First-principles data

According to DFT (PBEsol), GaAl2N3 (Cm) (under biaxial strain of -0.75% in the (010) plane) has a cell parameter a of 11.40 angstrom, a lattice constant b of 3.152 angstrom, a unit cell dimension c of 7.364 angstrom, a ρ_calc of 4.305 g cm⁻³, a mean distance to the closest neighbouring atom of 1.893 angstrom and a shortest bond length from Al to its first coordination sphere of 1.882 angstrom.
Measurements on TiO2 (P42/mnm) at ambient pressure find a volume of 10.39 Å³/atom (300 K, diffraction). At the DFT (LDA) level, rutile TiO2 (P42/mnm) (at 6 GPa) shows an average volume per atom of 9.8 Å³ per atom.
According to PBE+D3(BJ), Hf2Zr2Se5Te3 (Pm) (under biaxial strain of -1.2% in the (100) plane) has a distance from Zr to its farthest first-shell neighbor of 2.921 angstrom and an out-of-plane strain normal to (100) of 0.752 %.
At the DFT (PBEsol) level, VAsBr (Cmmm) (remark: doubtful: differences from other cells or methods may come from unequal k-meshes, smearings or other settings) shows a largest local spin magnetic moment μ_spin of 1.546 μB.
At the DFT (PBE) level, Cd2HfZrO6 (I4/m) shows an average volume per atom of 13.2 Å³ per atom.
At the HSE06@PBE level, Ca3SiSe (Imma) (-3% biaxial strain in the (001) plane) shows a theoretical bandgap energy of 0.84 eV.
At the DFT (PBE) level, Mg2Cd6S3Se5 (Cm) (under biaxial strain of +1% in the (001) plane) shows a conduction-band effective mass of 0.11 m_0.
At the revPBE level, KLaRuO4 (I4mm) (under biaxial strain of +4.5% in the (001) plane, other dimensions fixed) shows an electronic DOS g(E_F) of 0.968 states/eV per atom, an energy relative to the unstrained structure of 46.40 meV atom⁻¹ and an average in-plane normal stress (+ tensile, − compressive) of 9.824 GPa.
According to DFT (r2SCAN), In4AsSb3 (Cmmm) has a theoretical bandgap energy of 0.00 eV.
According to DFT (LDA), SiGe5N8 (Pm) (under biaxial strain of +2.4% in the (001) plane, other dimensions fixed) has an orientationally averaged effective hole mass (harmonic average) of 1.317 m_0.
In the lab, PbZrO3 (Pbam) shows a volume of 14.25 Å³/atom (300 K, diffraction). At the DFT (PBE) level, PbZrO3 (P4mm) shows an average volume per atom of 15.1 Å³ per atom.
According to PET-MAD-S 1.6 (machine-learned potential), Sr2BiTaO6 (Amm2) has an average volume per atom of 16.7 Å³ per atom.
At the DFT (PBE) level, IrNiCu2 (Cm) shows an electronic DOS in a window of about ±0.2 eV centered on the Fermi energy of 1.075 states/eV per atom and a mean Fermi velocity ⟨v_F⟩ of 2.379 10⁵ m/s.
At the DFT (PBE) level, an atomically thin sheet of MgBi2Se4 (with the lattice vectors of MgIn2Se4) shows a VBM depth below vacuum of 4.70 eV.
According to DFT (r2SCAN), Na4Ag4SeSTe2 (I4mm) (+2.4% biaxial strain in the (001) plane) has an energy relative to the unstrained structure of 4.458 meV atom⁻¹ and an average in-plane normal stress (+ tensile, − compressive) of 1.188 GPa.
When Ru (P63/mmc) is measured, the volume is 13.57 Å³/atom (diffraction). At the r2SCAN+rVV10 level, face-centered cubic Ru shows an average volume per atom of 13.5 Å³ per atom.
According to DFT (r2SCAN), Ag2CuAl (Cm) (Cm ordering, 50% unlike pairs) has a heat of formation of -0.02 eV/atom.
At the PBEsol+D3 level, MgCdIn4O8 (F-43m) (with the lattice vectors of MgCdGa4O8) shows a conduction-band effective mass of 0.25 m_0.
According to DFT (LDA), Li3NO4 (Pnma) has an average volume per atom of 8.5 Å³ per atom.
According to rev-vdW-DF2, PtTe2 (P-3m1) has an electronic DOS in a window of about ±0.2 eV centered on the Fermi energy of 0.419 states/eV per atom and a mean Fermi velocity ⟨v_F⟩ of 5.212 10⁵ m/s.
At the HSE06@PBE level, an atomically thin sheet of ZrPtS2Se2 shows a theoretical direct gap E_g,dir of 1.790 eV.
Experiment gives HfO2 (Fm-3m) at ambient pressure a volume of 11.15 Å³/atom (diffraction). According to SevenNet-0 (machine-learned potential), cubic HfO2 (pressurized to 8 GPa) has an average volume per atom of 10.6 Å³ per atom.
In experiments on BeTe (F-43m), the bulk modulus is 66.8 GPa. According to GFN1-xTB (tight binding), wurtzite BeTe (P63mc) has a B_0 of 88 GPa.
At the PBE0@PBE level, RbNaLi2O2 (Pmn21) (+1.2% uniaxial strain along [001]) shows a theoretical bandgap energy of 3.80 eV.
According to PET-MAD-S 1.6 (machine-learned potential), Ba2MgBr6 (P-3m1) has an elastic stiffness coefficient c11 of 27.44 GPa, an elastic stiffness coefficient c12 of 30.08 GPa, an elastic stiffness coefficient c13 of 22.50 GPa, an elastic stiffness coefficient c33 of 35.38 GPa and an elastic stiffness coefficient c44 of 14.63 GPa.
According to SevenNet-0 (machine-learned potential), In2GaAlS6 (Cm) has a heat of formation of -0.65 eV/atom.
Experiment gives CuInTe2 (I-42d) a = 6.179, c = 12.36 Å (tetragonal) and a density of 6.1 g/cm³ (chalcopyrite). According to DFT (LDA), chalcopyrite-type CuInTe2 has a cell parameter a of 6.099 angstrom, a unit cell dimension c of 12.22 angstrom, a ρ_calc of 6.336 g cm⁻³, a mean distance to the closest neighbouring atom of 2.584 angstrom and a shortest distance between copper and a neighbouring atom of 2.518 angstrom.
In the lab, ScAl3C3 (P63/mmc) shows a volume of 11.68 Å³/atom (diffraction). According to PET-OMat-S (machine-learned potential), ScAl3C3 (P-6m2) has an average volume per atom of 13.6 Å³ per atom.
At the DFT (PBEsol) level, GaAl2Sb3 (Imm2) (+2.25% uniaxial strain along [010]) (remark: doubtful) shows an average high-frequency dielectric constant of 14.31 and a long-wavelength index of refraction (isotropic average) of 3.783.
According to DFT (PBEsol), CoSe (P63/mmc) (under uniaxial strain of -2.4% in the [0001] direction) has a mean transverse normal strain of 0.752 %.
According to DFT (PBE), HfVS4 (P21/c) (remark: doubtful: it includes the strain energy of another functional's geometry) has a heat of formation of -1.10 eV/atom.
At the DFT (LDA) level, CuSb4 (Ccce) (remark: doubtful) shows an electronic DOS in a window of about ±0.2 eV centered on the Fermi energy of 0.417 states/eV per atom.